MgZn₅S₄Se₂ [P3m1, trigonal] ((0001)-plane biaxial strain: -2%) was studied in optPBE-vdW, where its volume equals 21.4 Å³/atom. Within r2SCAN, CaGaAlSe₄ [Cmcm, orthorhombic] is found to have a volume of 26.4 Å³/atom. Within PBEsol, Ca₂ZnCdSi₂ [C2/m, monoclinic] is found to have a calculated band gap of 0.00 eV. Within r2SCAN, TiV₂MoN₄ [P3m1, trigonal] is found to have a lowest optical phonon at the zone centre (negative if imaginary) of 154.6 cm⁻¹. Within r2SCAN, TiPtCu₄ [F4̄3m, cubic] is found to have a density of 10.88 g/cm³, a mean distance to the nearest neighbour of 2.511 Å, a lattice constant a of 6.721 Å and a mean distance from the Pt site to its 16 nearest neighbours of 2.817 Å. Within HSE06, Au₂AgPd₂Sn [P4̄m2, tetragonal] is found to have a density of states within about 0.2 eV of the Fermi level of 0.310 states/eV per atom. RuPt [Pmma, orthorhombic] (at the lattice parameters of FePt) was studied in PBEsol+DMFT, where its largest lasting moment of a d shell in the paramagnet equals 0.251 μB, its largest instantaneous moment of a d shell equals 1.604 μB and its mass enhancement of the quasiparticles equals 1.181. PbZrP₂O₈ [P3̄m1, trigonal] (at the lattice parameters of BaZrP₂O₈) was studied in SCAN, where its calculated smallest direct gap equals 4.451 eV. Within LDA, RbK₂H₂F [I4/mmm, tetragonal] is found to have a mean electron effective mass of 1.24 m_e. Within PBEsol, SrAlGaSe4 [Ama2] is found to have a bulk modulus of 34 GPa. Within vdW-DF-C09, CH4 [I-43m] (at 1.5 GPa) (remark: without LO-TO splitting) is found to have a highest zone-center phonon frequency of 3048 cm-1. Li₂Sr₂BrCl₅ [P1, triclinic] was studied in r2SCAN, where its calculated band gap equals 5.66 eV. Within HISS, Ag₂C [Fm3̄m, cubic] is found to have a density of states within about 0.4 eV of the Fermi level of 0.438 states/eV per atom. Within PBEsol, Sc3NiGa3Si2 [P-62m] is found to have a phonon-limited resistivity at 300 K of 30.3 μΩ cm. Zn₂GeSiN₄ [I4̄2m, tetragonal] (-3% uniaxial strain parallel to [001]) was studied in HSE06, where its calculated smallest direct gap equals 3.328 eV. BAlPSb [R3m, rhombohedral] was studied in PBEsol, where its transverse speed of sound in a polycrystal equals 3.772 km/s and its elastic Debye temperature equals 463.9 K. Na₃AlP₂ [Ibam, orthorhombic] was studied in r²SCAN+D3(BJ)-ATM, where its mean electronic relative permittivity equals 5.686 and its long-wavelength refractive index (mean over directions) equals 2.385. Within PET-OMat-S (machine-learned potential), Ca6ZrSe2S6 [Fm-3m] is found to have a lowest optical phonon at the zone centre (negative if imaginary) of 92.29 cm⁻¹. Na₂TeCl₄I₂ [I4/m, tetragonal] was studied in r2SCAN, where its lowest optical phonon at the zone centre (negative if imaginary) equals -36.44 cm⁻¹, its mean electronic relative permittivity equals 5.960 and its long-wavelength refractive index (mean over directions) equals 2.441. Within HSE06, AgNiP [P-6m2] is found to have a formation energy of 0.00 eV/atom. Within MACE-MPA-0 (machine-learned potential), Mg₂LaCu [F4̄3m, cubic] (remark: without LO-TO splitting) is found to have a highest zone-center phonon frequency of 243 cm-1. Within PBEsol, layered perovskite K₂SrTa₂O₇ is found to have a lowest optical phonon at the zone centre (negative if imaginary) of 65.82 cm⁻¹, a mean electronic relative permittivity of 4.176, a long-wavelength refractive index (mean over directions) of 2.043 and a birefringence (extraordinary less ordinary index) of -0.137. Within evGW0@r²SCAN, LaAlCO [P63mc] is found to have a calculated smallest direct gap of 2.437 eV. Within SCAN0, RbLiZnO₂ [I4̄m2, tetragonal] is found to have a calculated smallest direct gap of 5.070 eV. Within HSE06, MgCd₃Hg₂S₆ [P3m1, trigonal] (+0.8% uniaxial strain parallel to [112̄0]) is found to have a calculated band gap of 1.34 eV. Ti₂Ir [I4/mcm, tetragonal] was studied in HSE06, where its density of states within about 0.2 eV of the Fermi level equals 0.732 states/eV per atom. magnesium metastannate [Cmcm, orthorhombic] was studied in TM, where its volume equals 10.9 Å³/atom. Within PET-OMat-S (machine-learned potential), rhombohedral LaGaO3 [R-3c] (+3.6% uniaxial strain along [1-100]) is found to have an energy relative to the unstrained cell of 9.146 meV/atom and a uniaxial stress, positive in tension of 6.540 GPa. Within r²SCANh, LiNbO2 [P63/mmc] (-3% uniaxial strain along [11-20], other dimensions held) is found to have a calculated band gap of 2.26 eV. SrPdAuGe₂ [F222, orthorhombic] was studied in PBEsol, where its calculated band gap equals 0.00 eV. In the lab, Cu3SbS4 (I-42m) shows a highest zone-centre phonon of 344 cm⁻¹ (film, Raman). Within r2SCAN, famatinite Cu3SbS4 [I-42m] (remark: without LO-TO splitting) is found to have a highest zone-center phonon frequency of 317 cm-1. Within MACE-MPA-0 (machine-learned potential), Zr4AlC2Sb [P-6m2] is found to have a shear modulus (Hill average) of 77.79 GPa, a Young's modulus (Hill average) of 198.8 GPa, an elastic constant C11 of 242.6 GPa, an elastic constant C12 of 100.8 GPa, an elastic constant C13 of 101.7 GPa and an elastic constant C33 of 249.7 GPa.